Calculated properties

formula; space group; system; theory; remark; calculated band gap [eV]; lab value
3R-ZrCl2; -; -; B3LYP; it relaxed far from the starting structure; 1.98; -
Tl2SnS3; C2/m; on the r2SCAN+rVV10 structure; G0W0@r²SCAN, plus r²SCAN's shift by spin-orbit coupling; -; 1.63; band gap = 1.44 eV (monoclinic)
A15 Cr3Si; -; -; vdW-DF3-opt2; -; 0.00; band gap = 0 eV (A15, metallic, no gap)
CuNb3O8; P21/c, #14; at the r2SCAN geometry; an optimally tuned hybrid with spin-orbit coupling; -; 1.98; band gap = 1.27 eV (powder, optical absorption edge)
rhombohedral V2O3; -; -; rVV10; -; 0.00; V2O3 (phase not stated): band gap = 0.66 eV (70 K)
1T-HfTe2; -; -; LDA; -; 0.00; -
omeiite (OsAs2); -; at the r2SCAN geometry; HSE06 with spin-orbit coupling; -; 1.21; optical gap = 0.9 eV (298 K, approximate, diffuse reflectance)
PbBrF; P4/nmm, #129; -; B3LYP; it relaxed far from the starting structure; 4.31; -
RbPb2Br5; I4/mcm; on the r2SCAN+rVV10 structure; r²SCANh; -; 3.93; optical gap = 3.42 eV (polarized optical absorption edge)
CsTmCdTe3; Cmcm, #63; r2SCAN+rVV10 optimized structure; DD-RSH-CAM; 4f levels left out; 2.56; band gap = 2.01 eV (orthorhombic)
chalcopyrite AgGaTe2; -; -; vdW-DF2; -; 0.00; band gap = 1.31 eV (chalcopyrite, 300 K, direct)
LaB6; Pm-3m, #221; -; r²SCAN0; -; 0.00; -
zinc-blende AlP; F-43m; -; r2SCAN; -; 1.92; band gap = 2.45 eV (300 K, indirect)
BaAg2SnS4; I222, #23; -; SCAN; -; 0.77; band gap = 1.88 eV (orthorhombic, single crystal)
Cs2CuNbSe4; Fddd, #70; r2SCAN+rVV10 optimized structure; mBJ; -; 1.91; -
AgPd(IO3)3; P-1, #2; at the r2SCAN geometry; HSE06; -; 3.30; -
wurtzite-stannite Li2CdGeS4; -; -; r²SCAN0; -; 4.49; band gap = 3.1 eV
KH3Se2O6; Pbcn; on the r2SCAN+rVV10 structure; HSE06; -; 6.08; optical gap = 4.9 eV (single crystal, 298 K, approximate value, optical absorption edge)
K2Hg(CN)4; Fd-3m; -; PBE0; -; 8.24; -
NiO; Fm-3m, #225; cell and ions relaxed in r2SCAN+U; r²SCANh; -; 4.01; band gap = 4.3 eV (rocksalt (cubic))
Hg3AsS4Cl; P63mc; on the r2SCAN structure; r²SCAN0; -; 3.18; optical gap = 2.41 eV (taken as an indirect gap, at room temperature, from a Tauc plot of absorption, on a single crystal)
double perovskite Cs2NaFeCl6; Fm-3m; -; r2SCAN; -; 1.68; optical gap = 2.48 eV (at 90 K, by optical absorption, on a single crystal)
ZnSc2S4 thiospinel; -; at the r2SCAN geometry; QSGW; -; 2.48; optical gap = 2.1 eV (spinel, optical absorption)
Nd2Zr2O7; Fd-3m, #227; -; B3LYP; 4f levels left out; 5.55; -
NaBa2Cu3S5; C2/m, #12; -; HSE06; -; 1.70; -
BaZnOS; Cmcm, #63; at the r2SCAN geometry; G0W0@HSE06; -; 4.30; optical gap = 3.9 eV (give or take 0.3, at an unstated temperature, by diffuse-reflectance spectroscopy)
ZrSe3; P21/m, #11; -; PBE+D3; -; 0.00; optical gap = 1.2 eV (ZrSe3 type, optical absorption)
α-Mg2SiO4; -; -; PBE0; -; 7.44; band gap = 7.8 eV (forsterite)
orthorhombic SiSe2; Ibam, #72; r2SCAN+rVV10 optimized structure; mBJ; -; 2.40; SiSe2 (phase not stated): band gap = 2.4 eV
KBaB5O9; P21/c, #14; at the r2SCAN geometry; PBE0; -; 7.56; -
half-Heusler HfCoSb; F-43m; -; HSEsol; -; 1.53; -
Ag2PdO2; Immm, #71; at the r2SCAN geometry; PBEsol with its own U and V; -; 0.00; -